NdZnPO (R-3m): theory against experiment

Lattice constant c
- calculated, PBEsol: 30.36 Å
- lab: 30.955 Å (trigonal rhombohedral bilayer triangular lattice, hexagonal setting, X-ray diffraction)
- lab: 30.975 Å (single crystal, single-crystal X-ray diffraction)

Net moment
- calculated, BEEF-vdW: 0.75 μB/atom
- calculated, PBEsol: 0.75 μB/atom
- lab: 0.42 μB (saturation moment per atom, trigonal rhombohedral bilayer triangular lattice, single crystal, in a saturating field, magnetization)

Lattice constant a
- calculated, PBEsol: 3.909 Å
- lab: 3.977 Å (single crystal, single-crystal X-ray diffraction)